First-principles data

LaTi$_2$BiO$_6$ (space group Cm) by SevenNet-l3i5 (machine-learned potential) => ΔH$_f$ -2.63 eV/atom
tetragonal AgGaS$_2$, (001) plane strained biaxially by +1% by PBE+D3 => average volume per atom 21.4 Å³/atom [measured: unstrained AgGaS2 (I-42d): volume 21.30 Å³/atom (diffraction)]